YCu [Pm-3m]; r²SCAN; unit-cell parameter a: 3.463 Å [lab value: a = 3.476 Å (CsCl type, 298 K)]
CO2 [P3121]; GGA-PBEsol; unit-cell parameter a: 4.028 Å; c-axis lattice parameter: 4.593 Å
PbGe7 [P3m1], In substituting for Ge (site 1 of 7), 1 in 28; GGA-PBEsol; unit-cell parameter a: 4.114 Å; c-axis lattice parameter: 13.72 Å; mean distance between the dopant and its 4 nearest neighbours: 2.576 Å; per-atom volume change ΔV/V_0: 1.187 %
Na3SbO4 [P2/c], nitrogen on the oxygen site (NO) (5-fold site), x_N = 6.25%; r²SCAN; unit-cell parameter a: 5.789 Å; b-axis length: 6.589 Å; c-axis lattice parameter: 5.436 Å; average distance from the impurity site to its closest neighbour: 2.019 Å; per-atom volume change ΔV/V_0: 1.128 %
WMoSi4, (010) surface slab, approximately 8 Å in thickness, {001}-oriented with respect to the parent tetragonal axes; GGA-PBEsol; unit-cell parameter a: 4.524 Å; b-axis length: 4.526 Å; average nearest-neighbor distance: 2.524 Å; z_max − z_min of the atomic positions: 6.306 Å
ScInN2 [P2/m], sulfur on the nitrogen site (SN) (site 4 of 4), 1 in every 12 substituted; GGA-PBEsol; unit-cell parameter a: 5.646 Å; b-axis length: 3.289 Å; c-axis lattice parameter: 8.032 Å; mean distance between the dopant and its 6 nearest neighbours: 2.463 Å; per-atom volume change ΔV/V_0: 4.628 %
NiO [R-3m], Al substituting for Ni, 1 in 14; GGA-PBEsol; unit-cell parameter a: 2.921 Å; c-axis lattice parameter: 7.118 Å; mean distance between the dopant and its 6 nearest neighbours: 1.931 Å; per-atom volume change ΔV/V_0: 0.273 %
Cd4Se2STe [Pmm2], phosphorus on the selenium site (PSe), x_P = 25%; r²SCAN; unit-cell parameter a: 4.285 Å; b-axis length: 8.669 Å; c-axis lattice parameter: 6.224 Å; mean distance between the dopant and its 4 nearest neighbours: 2.508 Å; per-atom volume change ΔV/V_0: -1.767 %
SrCaZn4P4 [P-1]; r²SCAN; unit-cell parameter a: 4.048 Å; b-axis length: 7.009 Å; c-axis lattice parameter: 8.055 Å
HgTi3 [Pm-3m], cadmium on the mercury site (CdHg), 1 in every 8 substituted; LDA; unit-cell parameter a: 4.037 Å; mean distance between the dopant and its 12 nearest neighbours: 2.851 Å; per-atom volume change ΔV/V_0: 0.048 %
GeSn4 [C2/m], arsenic on the tin site (AsSn) (site 3 of 4), 1 in every 24 substituted; GGA-PBEsol; unit-cell parameter a: 7.793 Å; b-axis length: 4.490 Å; c-axis lattice parameter: 18.59 Å; mean distance between the dopant and its 4 nearest neighbours: 2.710 Å; per-atom volume change ΔV/V_0: -0.610 %
GaAlPAs [Pmm2], Se substituting for P, 25% Se; r²SCAN; unit-cell parameter a: 4.010 Å; b-axis length: 3.937 Å; c-axis lattice parameter: 5.576 Å; mean distance between the dopant and its 4 nearest neighbours: 2.540 Å; per-atom volume change ΔV/V_0: 2.106 %
α-WSi2, tin on the silicon site (SnSi), doped with 25% tin and biaxially strained by +2% in the (001) plane; GGA-PBEsol; unit-cell parameter a: 3.266 Å; c-axis lattice parameter: 8.261 Å; mean distance between the dopant and its 10 nearest neighbours: 2.726 Å; per-atom volume change ΔV/V_0: 6.312 %
InGaSSe [R3m]; PBE+D3(BJ); unit-cell parameter a: 3.801 Å; c-axis lattice parameter: 24.07 Å
PbSnI4 [R-3m], antimony on the tin site (SbSn), 1 in every 4 substituted; PBE+D3(BJ); unit-cell parameter a: 4.556 Å; c-axis lattice parameter: 41.36 Å; mean distance between the dopant and its 6 nearest neighbours: 3.136 Å; per-atom volume change ΔV/V_0: 0.436 %
InAlGa2O6 [R3]; GGA-PBE; unit-cell parameter a: 5.132 Å; c-axis lattice parameter: 13.82 Å; crystallographic density D_x: 5.961 g/cm³; average nearest-neighbor distance: 1.956 Å; mean separation ⟨d⟩ between gallium and its 6 closest neighbors: 2.050 Å
delafossite CuInO2 [R-3m], Hg substituting for In, 1 in 7; GGA-PBEsol; unit-cell parameter a: 3.326 Å; c-axis lattice parameter: 17.34 Å; mean distance between the dopant and its 6 nearest neighbours: 2.362 Å; per-atom volume change ΔV/V_0: 1.544 %
InGa2As2Sb [P3m1]; GGA-PBEsol; unit-cell parameter a: 4.218 Å; c-axis lattice parameter: 10.34 Å; crystallographic density D_x: 5.478 g/cm³; average nearest-neighbor distance: 2.537 Å; shortest interatomic distance: 2.457 Å
ZrSSe [R3m]; PBE+D3(BJ); unit-cell parameter a: 3.595 Å; c-axis lattice parameter: 18.43 Å; crystallographic density D_x: 4.885 g/cm³; average nearest-neighbor distance: 2.613 Å; average interlayer spacing: 6.143 Å
Mg2Zn3O5 [R-3m], copper on the zinc site (CuZn) (site 2 of 2), 1 in every 12 substituted; GGA-PBE; unit-cell parameter a: 3.048 Å; c-axis lattice parameter: 37.27 Å; mean distance between the dopant and its 6 nearest neighbours: 2.168 Å; per-atom volume change ΔV/V_0: -0.018 %
PdSe [P63/mmc]; GGA-PBE; unit-cell parameter a: 3.878 Å; c-axis lattice parameter: 5.766 Å; crystallographic density D_x: 8.199 g/cm³; average nearest-neighbor distance: 2.663 Å; shortest interatomic distance: 2.663 Å [lab value: PdSe (P42/m): density = 7.8 g/cm³]
Cd5BeS3Se3 [P3m1], phosphorus on the sulfur site (PS) (site 1 of 3), 1 in every 12 substituted; r²SCAN; unit-cell parameter a: 4.116 Å; c-axis lattice parameter: 20.55 Å; mean distance between the dopant and its 4 nearest neighbours: 2.497 Å; per-atom volume change ΔV/V_0: -0.021 %
MgZn2Te3 [Cm]; r²SCAN; unit-cell parameter a: 16.36 Å; b-axis length: 4.393 Å; c-axis lattice parameter: 10.52 Å; ∠(a, c) of the conventional cell: 105.9 degrees
CdHgTe2 [P-4m2], indium on the cadmium site (InCd), x_In = 12.5%; r²SCAN; unit-cell parameter a: 4.659 Å; c-axis lattice parameter: 6.588 Å; mean distance between the dopant and its 4 nearest neighbours: 2.860 Å; per-atom volume change ΔV/V_0: 0.982 %
MgZn4S5 [R3m], I substituting for S (site 1 of 5), 20% I; LDA; unit-cell parameter a: 3.824 Å; c-axis lattice parameter: 50.77 Å; mean distance between the dopant and its 4 nearest neighbours: 2.829 Å; per-atom volume change ΔV/V_0: 11.17 %
NbWS4 [P-6m2], chlorine on the sulfur site (ClS) (next to 3 W), 1 in every 16 substituted; PBE+D3(BJ); unit-cell parameter a: 3.220 Å; c-axis lattice parameter: 11.87 Å; mean distance between the dopant and its 3 nearest neighbours: 2.482 Å; per-atom volume change ΔV/V_0: -1.349 %
WGeSi [Cm]; r²SCAN; unit-cell parameter a: 7.984 Å; b-axis length: 4.625 Å; c-axis lattice parameter: 12.23 Å
MoAs2 [C2/m]; GGA-PBEsol; unit-cell parameter a: 9.045 Å; b-axis length: 3.281 Å; c-axis lattice parameter: 7.681 Å; crystallographic density D_x: 8.202 g/cm³; average nearest-neighbor distance: 2.535 Å; ∠(a, c) of the conventional cell: 119.1 degrees [lab value: a = 9.064, c = 7.718 Å (monoclinic, single crystal, X-ray diffraction, on the paper's own axes)]
Sn3SSe5 [P3m1], antimony on the tin site (SbSn) (site 3 of 3), 1 in every 12 substituted; PBE+D3(BJ); unit-cell parameter a: 3.809 Å; c-axis lattice parameter: 18.01 Å; mean distance between the dopant and its 6 nearest neighbours: 2.761 Å; per-atom volume change ΔV/V_0: -0.306 %
LuNiP [F-43m]; GGA-PBEsol; unit-cell parameter a: 5.792 Å
Cu2GaAlO4 [P-3m1], Ge substituting for Al, 1 in 4; GGA-PBEsol; unit-cell parameter a: 2.933 Å; c-axis lattice parameter: 11.46 Å; mean distance between the dopant and its 6 nearest neighbours: 1.988 Å; per-atom volume change ΔV/V_0: 2.363 %
Si3C [R3m]; GGA-PBE; unit-cell parameter a: 3.407 Å; c-axis lattice parameter: 17.71 Å; crystallographic density D_x: 2.694 g/cm³; average nearest-neighbor distance: 2.031 Å; shortest interatomic distance: 1.919 Å